DFT results

With r2SCAN+U, we obtain for V4SiO10 (P4_2/m) a formation energy of -2.53 eV per atom.
Calculations on TaMo2C2 (Cmcm) with DFT (r2SCAN) yield an atomic volume of 12.0 Å³ per atom.
With DFT (PBEsol), we obtain for Mo2Nb2Ba3O12 (R-3m) a calculated density of 6.39 g/cm^3, an energy relative to the most stable decomposition products of 25 meV atom⁻¹ and a density of states at the Fermi level of 0.24 per eV per atom.
Calculations on HfYLaBaO6 (P2_1) with r2SCANh yield an atomic volume of 14.9 Å³ per atom.
Calculations on PtCs2I4Cl2 (P4_2/mnm) with hybrid DFT (HSE06) yield a theoretical bandgap of 1.56 eV.
With r2SCAN+rVV10, we obtain for PtZr2Sb4 (P2_1/m) a calculated density of 8.98 g/cm^3, an energy relative to the most stable decomposition products of 89 meV atom⁻¹, an E_coh of 4.85 eV per atom and a density of states at the Fermi level of 0.32 per eV per atom.
Calculations on Fe2YGe2 (I4/mmm) (element: Fe) with r2SCAN, contact part yield a Fermi contact field at the iron nucleus of 8.1 T.
With DFT (r2SCAN), we obtain for Mn2Ti3N3 (I4/mmm) a calculated density of 5.87 g/cm^3, an E_coh of 5.76 eV per atom and a density of states at the Fermi level of 0.466 per eV per atom.
Calculations on MoIn2O5 (I-4) with r2SCAN+U yield a calculated density of 6.81 g/cm^3 and an energy relative to the most stable decomposition products of 75 meV atom⁻¹.
With DFT (r2SCAN), we obtain for La4Fe6O15 (Cm) an energy gain of the lowest magnetic state found (collinear or noncollinear) over the trial's own order of 14.5 meV per magnetic atom, an energy gain of noncollinear order at fixed geometry of 11.2 meV per magnetic atom, a ∠(Si, Sj) for the closest spins that are neither parallel nor antiparallel of 120 deg, a stabilisation energy of non-collinear magnetic order with respect to the lowest-energy collinear order of 14.5 meV per magnetic atom and a ΔE = E(FM) − E(lowest order, noncollinear included) of 220 meV per magnetic atom.
With r2SCAN+rVV10, we obtain for tiemannite (HgSe) a modulus of rigidity of 13 GPa and a tensile modulus of 35 GPa. Measurements on HgSe (F-43m) find a shear modulus of 14.8 GPa (isotropic average of measured elastic constants).
Calculations on Cu2Ni6Co2H5 (P-3m1) with DFT (r2SCAN) yield a modulus of rigidity of 69 GPa and a tensile modulus of 185 GPa.
With DFT (r2SCAN), we obtain for GaIrMn4 (Amm2) a theoretical bandgap of 0.00 eV.
Calculations on LuB3O6 (Ibam) with DFT (r2SCAN) yield an atomic volume of 9.5 Å³ per atom.
Calculations on TiGeNbTe4 (Cm) with r2SCAN+rVV10 yield a calculated density of 6.57 g/cm^3, an energy relative to the most stable decomposition products of 182 meV atom⁻¹, an E_coh of 4.13 eV per atom and a density of states at the Fermi level of 0.33 per eV per atom.
With DFT (PBEsol), we obtain for Co3Mn (Pm-3m) a formation energy of 0.04 eV per atom.
With r2SCAN+U, we obtain for a MoFeF6(1 1 0) slab (P4_122) an E_vac − E_VBM of 6.85 eV.
Calculations on Cu2WO6 (Fddd) with DFT (r2SCAN) yield a formation energy of -1.17 eV per atom.
With DFT (r2SCAN), we obtain for CoPtIn (Cmcm) a modulus of rigidity of 39 GPa and a tensile modulus of 106 GPa.
Calculations on Nb5B2N2 (Cmmm) with DFT (r2SCAN) yield a magnetization M of 0.00 Bohr magnetons per atom.
With r2SCANh, we obtain for LaMg2H7 (P41212) a theoretical Eg (direct) of 3.90 eV, a calculated density of 3.38 g/cm^3 and an energy relative to the most stable decomposition products of 1 meV atom⁻¹. Measurements on it find a density of 3.349 g/cm³.
With AFQMC on cohesion (with the RPA's size correction), we obtain for LiBiSe2 (P3m1) an AFQMC atomization energy per atom of 3.18 eV per atom and a ratio of the correlation contribution to the total cohesive energy of 57 %.
With DFT (r2SCAN), we obtain for Be2Cu2O5 (P1) a calculated density of 4.30 g/cm^3, an energy relative to the most stable decomposition products of 43 meV atom⁻¹, an E_coh of 4.92 eV per atom and a density of states at the Fermi level of 0.09 per eV per atom.
Calculations on Nb4K7Se12 (P-62m) (bands: r2scan, kelvin: 600) with r2SCAN+DMFT on the frontier bands at 600 K yield an instantaneous m_loc along one axis (DMFT, frontier bands) of 0.87 μ_B.
With r2SCAN+rVV10, we obtain for N2S3Cl2 (P2_1) a calculated density of 2.22 g/cm^3, an energy relative to the most stable decomposition products of 324 meV atom⁻¹ and an E_coh of 2.89 eV per atom.
Calculations on Li5Cd4In2VS12 (P-4) with hybrid DFT (HSE06) yield a theoretical Eg (direct) of 1.62 eV.
Calculations on Sn2BaAsN (P-1) with DFT (r2SCAN) yield a magnetization M of 0.00 Bohr magnetons per atom.
With DFT (r2SCAN), we obtain for ScAgO2 (R-3m) a magnetization M of 0.00 Bohr magnetons per atom.
With G₀W₀@HSE06 with spin-orbit coupling, we obtain for Pb2PoS (P6_3/mmc) (start: HSE06) an energy margin of the class assignment at the G0W0 level of 0.45 eV, a signed inversion gap at the G0W0 level (negative when bands are inverted) of -0.50 eV and a lasting inversion energy E_inv at the G_0W_0 level of -0.45 eV.
Calculations on a CO2(1 0 2) slab (P4_2/mnm) with DFT (r2SCAN) yield an E_surf of 0.06 J/m2.
Calculations on RuIn2BaO6 (Pnma) with DFT (r2SCAN) yield a formation energy of -1.83 eV per atom.
Calculations on Sr3Au2O4 (P-1) with DFT (r2SCAN) yield a formation energy of -1.90 eV per atom.